Calculated properties

DFT (PBEsol) run on Mg2CuAlSe4 in I-42m, -3% biaxial strain in the (100) plane finished: minimum optical phonon frequency ω_min at the Γ point (imaginary modes negative) = 55.56 cm^-1
SevenNet-0 (machine-learned potential) run on V-W-Ir compound VWIr2 in Cmmm, no. 65 finished: bulk modulus K = 305 GPa
DFT (PBEsol) run on Nb2Mo3N5 (niobium molybdenum nitride) in P-6m2, no. 187 finished: bulk modulus K = 361 GPa
r²SCAN-L run on Hf5TiS6 (hafnium titanium sulfide) in P-62m, no. 189 finished: average volume per atom = 16.8 A^3/atom
PBEsol+SOC run on TiAl2Si (titanium aluminum silicide) in I-4m2, no. 119 finished: average DOS within approximately ±0.2 eV of the Fermi level = 0.238 states/eV per atom, mean magnitude of the group velocity on the Fermi surface = 2.855 10⁵ m/s
DFT (PBEsol) run on Ti3SnN2 (titanium tin nitride) in P6_3/mmc, no. 194 finished: resistivity ρ at 300 K = 51.8 μΩ cm
vdW-DF2 run on Ta-Mo compound TaMo2 in P4/mmm, no. 123 finished: average DOS within approximately ±0.4 eV of the Fermi level = 0.563 states/eV per atom
PET-OMat-S (machine-learned potential) run on rhombohedral TiBaO3 finished: lattice thermal conductivity at 300 K, averaged over x, y and z = 5.947 W/mK, lattice thermal conductivity perpendicular to the c axis at 300 K = 5.956 W/mK, κ_L along the c axis at 300 K = 5.928 W/mK, Tr(κ_L)/3 at 300 K with zero isotopic mass variance = 5.968 W/mK; vs experiment: TiBaO3 (P4mm): thermal conductivity = 3 W/(m K) (ceramic), thermal conductivity = 5.5 W/(m K) (in the basal plane, 300 K, steady state), thermal conductivity = 4 W/(m K) (along c, 300 K, steady state)
SevenNet-l3i5 (machine-learned potential) run on Ir5Cu in P4/mmm finished: G_Hill = 101.9 GPa, modulus of elasticity (Hill average) = 274.9 GPa, elastic stiffness constant C11 = 471.2 GPa, elastic stiffness constant C12 = 198.4 GPa, elastic stiffness constant C13 = 263.1 GPa, elastic stiffness constant C33 = 356.0 GPa
DFT (PBEsol) run on Ga3AlMg4As4O4 in P1, no. 1 (remark: doubtful) finished: mean electronic dielectric constant ε_∞ = 8.537, long-wavelength index of refraction (isotropic average) = 2.922
r2SCAN meta-GGA run on AlB2-type VB2 in P6/mmm, +1.5% shear strain between [0001] and [1-100] finished: mean nearest-neighbour distance = 1.906 Å, minimum first-shell distance around V = 2.272 Å, first-shell V bond distance (max.) = 2.307 Å
r2SCAN meta-GGA run on ordered Hf0.5Zr1.5Pt in P4mm, no. 99 finished: average volume per atom = 19.8 A^3/atom
PBEsol+D3(BJ) run on SnBiTe3 (tin bismuth telluride) in R-3, no. 148 finished: heat of formation = -0.13 eV/atom
DFT (PBEsol) run on CaSb2S3O in Cm, no. 8, on the lattice of CaIn2S3O (remark: without LO-TO splitting) finished: maximum zone-center phonon frequency (no LO-TO splitting) = 419 cm^-1
r2SCAN meta-GGA run on SrPdH4 (strontium palladium hydride) in Immm, no. 71, +4.5% shear strain between [001] and [100] finished: calculated min. direct gap = 2.473 eV
HSE06 hybrid DFT run on Y-Ru-In compound Y4Ru3In in P4/mmm, no. 123, on the lattice of Sc4Ru3In finished: calculated energy gap = 0.00 eV